Computed values

crystal, space group, system, measured, theory, remark, result
gamma-indium monoselenide, R3m, -, -, r²SCAN+D3(BJ), -, lowest zone-center optical phonon frequency (negative if imaginary) 40.45 cm⁻¹
ZnCd4S2Se3, Imm2, -, -, r2SCAN meta-GGA, without LO-TO splitting, top zone-centre optical mode 286 cm⁻¹
VSeCl, C2/m, -, -, rVV10, -, formation energy -1.01 eV atom⁻¹
LaRhF6, R-3, -, -, DFT (PBEsol), -, static dielectric constant ε0 6.6
AlB2-type manganese diboride, P6/mmm, under +1.12% shear between [0001] and [11-20], "unstrained MnB2 (P6/mmm): ordered moment = 2.6 μB (powder, for Mn, neutron diffraction)", r2SCAN meta-GGA, doubtful: the result may have an error that comes from the set-up or the analysis, maximum spin magnetic moment on a single atom 2.989 μ_B
Ge8SSe3Te4, R-3m, -, -, DFT (PBEsol), without LO-TO splitting, top zone-centre optical mode 173 cm⁻¹
MgTl2Se4, R-3m, -, -, r²SCAN+D3(BJ), -, calculated energy gap 0.21 eV
AgNaSn2I6, R3, -, -, DFT (PBEsol), -, hole effective mass (harmonic mean over directions) 0.356 m_0; Hill-averaged shear modulus GH 5.61 GPa; modulus of elasticity (Hill average) 15.44 GPa; elastic modulus C11 25.11 GPa; elastic modulus C12 15.68 GPa